With PBEsol, we obtain for monoclinic Ge1 Mo1 Si5 Ta2 in Cm a density of electronic states g(E) within roughly 0.2 eV on either side of the Fermi level of 0.237 states/eV per atom.

With r²SCAN+D3(BJ), we obtain for trigonal Re1 Se3 Te1 Zr1 in P3m1 (at p = 6 GPa) a volume per atom of 22 A^3/atom.

Calculations on orthorhombic Cl2 Se1 Sr2 in Ibam (lattice parameters set to Sr₂SCl₂ values) with PBE yield an average nearest-neighbor distance of 2.904 angstrom and a mean Se-site bond distance (CN = 4) of 2.935 angstrom.

With PBEsol, we obtain for orthorhombic Co1 Cs2 Se2 in Ibam (biaxial ε_∥ = -0.8%, (100) plane) (remark: not the ground state) a unit-cell edge length a of 7.391 angstrom, a b-axis length of 14.02 angstrom, a cell parameter along the c axis of 6.408 angstrom, a density ρ of 4.830 g/cm3, an average nearest-neighbor distance of 2.842 angstrom and a shortest Co nearest-neighbour distance of 2.399 angstrom.

With MACE-MPA-0 (machine-learned potential), we obtain for trigonal Al1 As2 B3 N2 in P3m1 a volume per atom of 11 A^3/atom.

With PBEsol, we obtain for calcite-type iron(III) borate in R3̄c (+0.8% uniaxial strain parallel to [0001]) (remark: not the ground state) a density of electronic states g(E) within roughly 0.2 eV on either side of the Fermi level of 0.741 states/eV per atom, a spin polarization around the Fermi energy of -41.01 %, a maximum atom-resolved spin moment of 3.871 μ_B, an E_strain of 0.182 meV per atom and a uniaxial stress (tension positive) of 1.327 GPa. In the lab, unstrained FeBO3 (R-3c) shows an ordered moment of 4.7 μB (for Fe, 77 K).

Calculations on tetragonal Hf1 O8 Si2 Zr1 in I4̄m2 (at p = 6 GPa) with PBEsol yield a calculated smallest direct gap of 5.316 eV.

With Stillinger-Weber (force field), we obtain for wurtzite cadmium(II) telluride in P6₃mc a bulk modulus of 43 GPa. As measured, CdTe (zincblende, F-43m) has a bulk modulus of 42 GPa.

Calculations on rhombohedral Fe2 Pt3 in R3̄m (biaxial ε_∥ = -1.5%, (0001) plane) with LDA yield a unit-cell edge length a of 2.673 angstrom, a cell parameter along the c axis of 32.61 angstrom, a density ρ of 17.20 g/cm3, an average nearest-neighbor distance of 2.564 angstrom, a shortest Pt nearest-neighbour distance of 2.572 angstrom and a longest Pt bond length in the first coordination shell of 2.849 angstrom.

With r²SCAN, we obtain for Ti3Nb3Al2C4 in P-3m1 a formation energy of -0.8 eV atom⁻¹.

With HSE06@PBE, we obtain for tetragonal Hg1 Mg2 Se1 Te2 in I4̄m2 (biaxial ε_∥ = +1.2%, (001) plane) a calculated electronic band gap of 1.6 eV.

With PBE+D3(BJ), we obtain for trigonal Mo1 S2 Se2 Ta1 in P3m1 a formation energy of -0.9 eV atom⁻¹.

With PBEsol, we obtain for trigonal Al2 Bi1 La1 O6 in P3̄m1 a volume per atom of 13 A^3/atom.

Calculations on orthorhombic Al4 As6 Ga1 In1 in C222 with PBEsol yield a hole effective mass (harmonic mean over directions) of 0.180 mₑ.

Calculations on monoclinic Ga1 Na1 P2 S7 in C2 with PET-OMat-S (machine-learned potential) (remark: without LO-TO splitting) yield a highest optical phonon frequency at Γ of 573 cm-1.

Calculations on monoclinic As2 Ga1 In2 P1 in Cm (+0.5% uniaxial strain parallel to [001]) with SCAN yield a calculated electronic band gap of 0.4 eV.

With HSE06, we obtain for PrBi2O4Br in P4/mmm (on the lattice of PrBi2O4I) a maximum atom-resolved spin moment of 1.924 μ_B.

With GFN1-xTB (tight binding), we obtain for hexagonal trisilicon tetranitride in P6₃/m (under a pressure of 20 GPa, starting symmetry P63/m) a volume per atom of 10 A^3/atom. Measurements on Si3N4 (P63/m) at ambient pressure find a volume of 10.39 Å³/atom (150 K, diffraction).

Calculations on LuPdBi in F-43m (on the lattice of LuNiBi) with r²SCAN yield an average nearest-neighbor distance of 2.754 angstrom and a mean Pd-site bond distance (CN = 8) of 2.754 angstrom.

With r²SCAN, we obtain for monoclinic Ba3 Br4 O2 Sr1 in Cm (lattice parameters set to Ba₃SrO₂I₄ values) a calculated electronic band gap of 3.7 eV.

Calculations on orthorhombic Bi1 Hf2 K1 O6 in Amm2 with MACE-MPA-0 (machine-learned potential) yield a volume per atom of 15 A^3/atom.

With PW91, we obtain for tetragonal Cl1 K1 O4 in I4₁/a (remark: doubtful) a hole effective mass (harmonic mean over directions) of 4.164 mₑ.

Calculations on monoclinic C1 In1 N2 Ti2 in Cm with PBE (remark: doubtful: the average over energy may be far from the value at the Fermi level itself, and can even change the other way) yield a density of electronic states g(E) within roughly 0.4 eV on either side of the Fermi level of 0.294 states/eV per atom.

Calculations on monoclinic Ba1 Nb2 O6 Ta1 in Cm with BLYP (remark: doubtful: it includes the strain energy of another functional's geometry) yield a formation energy of -2.4 eV atom⁻¹.

With MACE-MPA-0+D3(BJ) (machine-learned potential), we obtain for monoclinic Al2 Ga2 P1 Sb3 in Pm (biaxial ε_∥ = +2.25%, (001) plane) a volume per atom of 27 A^3/atom.

With SCAN, we obtain for orthorhombic Hf1 S8 Si1 Zr2 in Pmm2 a density of electronic states g(E) within roughly 0.4 eV on either side of the Fermi level of 0.303 states/eV per atom.

With LDA, we obtain for monoclinic Ge1 Ni3 Pt1 Si3 in Pm (+1.5% uniaxial strain parallel to [001]) a density of electronic states g(E) within roughly 0.2 eV on either side of the Fermi level of 0.350 states/eV per atom.

Calculations on monoclinic Ge4 S1 Se2 Te1 in Pm (biaxial ε_∥ = +2%, (001) plane) with rev-vdW-DF2 yield a longest Ge bond length in the first coordination shell of 2.826 angstrom and a lattice strain perpendicular to the (001) planes of -1.088 %.

With PBE, we obtain for tetragonal Li3 S2 Se1 in P4/mmm (at p = 20 GPa) a density of electronic states g(E) within roughly 0.2 eV on either side of the Fermi level of 0.232 states/eV per atom.

With PBEsol, we obtain for orthorhombic Ca3 O1 Si1 in Imma (biaxial ε_∥ = +1%, (001) plane) (remark: doubtful: the gap is so narrow that the bands may be crossed or inverted) a calculated smallest direct gap of 0.071 eV. Experiment gives unstrained Ca3 O1 Si1 (Imma) a band gap of 0.87 eV (powder, diffuse reflectance).

With r²SCAN, we obtain for Ba2PbSn3O9 in P4/mmm (+3% uniaxial strain along [100]) a cell parameter along the c axis of 12.26 angstrom, a density ρ of 7.667 g/cm3, an average nearest-neighbor distance of 2.225 angstrom, a shortest O nearest-neighbour distance of 2.018 angstrom, a longest O bond length in the first coordination shell of 2.121 angstrom and a mean lateral strain ε_lat of -0.692 %.

Calculations on antifluorite dimagnesium plumbide with SevenNet-0 (machine-learned potential) yield a formation energy of -0.1 eV atom⁻¹. In experiments on Mg2Pb (Fm-3m), the formation enthalpy is -12.6 kcal/mol, or -0.182 eV/atom.